Calculated properties

rutile tungsten dioxide (P42/mnm); r²SCAN; mean atomic volume: 11.0 A^3/atom [lab value: WO2 (P21/c): volume = 11.09 Å³/atom (diffraction)]
rhombohedral CoPdOSe (R3m), +1.5% [0001] uniaxial strain; CHGNet 0.3.0 (machine-learned potential); mean atomic volume: 14.9 A^3/atom
monoclinic W2Se3S (Cm), +1.5% equibiaxial strain in (100); PBE+D3(BJ); mean atomic volume: 19.7 A^3/atom
CdI2-type nickel ditelluride, -2% [0001] uniaxial strain; PBE+D3(BJ); mean atomic volume: 21.5 A^3/atom [lab value: unstrained NiTe2 (P-3m1): volume = 22.94 Å³/atom (diffraction)]